formula; space group; system; lab value; method; remark; result
TaNbAl2; Fm-3m; -; -; GGA-PBE; -; "D(E) averaged from about 0.2 eV below to about 0.2 eV above E_F 1.054 states/eV per atom; ⟨v_F⟩ 3.968 10⁵ m/s"
trigonal Cu1 Ni1 Ru2; P3m1; -; -; GGA-PBEsol; -; ΔE_f 0.1 eV/atom
trigonal As1 B2 In1 P2; P3m1; -; -; GGA-PBEsol; -; "mass density 4.693 g/cm³; average nearest-neighbor distance 2.094 Å; lattice constant a 3.493 Å; lattice parameter c 9.154 Å; ⟨d⟩ from the B site to its 4 NNs 2.087 Å"
α-Ca; -; -; -; r²SCAN; -; "electron-phonon mass enhancement parameter λ 0.125; electron mean free path (EMFP) at 300 K 24.54 nm"
rhombohedral Al3 In1 P4; R3m; -; -; PET-OMAD-S (machine-learned potential); -; "C44 32.64 GPa; Hill-averaged Poisson ratio 0.291; Vickers hardness predicted by an empirical model 5.684 GPa; v_L (polycrystal) 6.454 km/s; transverse sound velocity v_t of the polycrystalline aggregate 3.502 km/s; θ_D from elastic constants 417.6 K"
rhombohedral Ca2 I1 P1; R-3m; -2.4% biaxial strain in the (11-20) plane, other dimensions held; -; GGA-PBEsol; doubtful; average electron effective mass 0.40 m_e
rock-salt BaSe; Fm-3m; -1% biaxial strain in the (001) plane; unstrained BaSe (NaCl type, Fm-3m): smallest direct gap 3.66 eV (single crystal, 2 K, direct gap at X point); WC; -; calculated minimum direct energy gap 1.976 eV
diamond-cubic Ge; Fd-3m; at 6 GPa; Ge (Fd-3m) at ambient pressure: volume 22.63 Å³/atom (298 K, diffraction); GGA-PBE; -; volume 22 Å3/atom
rock-salt BaS; Fm-3m; -; smallest direct gap 3.94 eV (NaCl type, single crystal, 2 K, direct gap at X point); GGA-PBE; -; calculated minimum direct energy gap 2.264 eV
Li2PtGa; F-43m; -; -; LAK; -; "D(E) averaged from about 0.2 eV below to about 0.2 eV above E_F 0.322 states/eV per atom; ⟨v_F⟩ 9.132 10⁵ m/s"
hexagonal Li7 Zn1; P-6m2; -; -; PET-OMAD-S (machine-learned potential); -; ΔE_f 0.0 eV/atom
W3Nb; Pm-3m; -; -; GGA-PBEsol; -; "D(E) averaged from about 0.2 eV below to about 0.2 eV above E_F 1.422 states/eV per atom; ⟨v_F⟩ 3.515 10⁵ m/s"
YRu3B2; P6/mmm; -; band gap 0 eV (a metal, no gap); r2SCAN+rVV10; -; calculated E_gap 0.0 eV
cubic Au; Fm-3m; at 8 GPa; Au (Fm-3m) at ambient pressure: volume 16.88 Å³/atom (293 K, diffraction); GGA-PBE; -; volume 17 Å3/atom
cubic O1 Zn1; F-43m; -3% uniaxial strain along [111]; unstrained O1 Zn1 (zinc blende, F-43m): band gap 3.27 eV; PBE0; -; calculated E_gap 3.1 eV
rock-salt LiF; -; at 5 GPa; LiF (Fm-3m) at ambient pressure: band gap 14.0 eV; r2SCAN+D3(BJ); -; calculated minimum direct energy gap 10.76 eV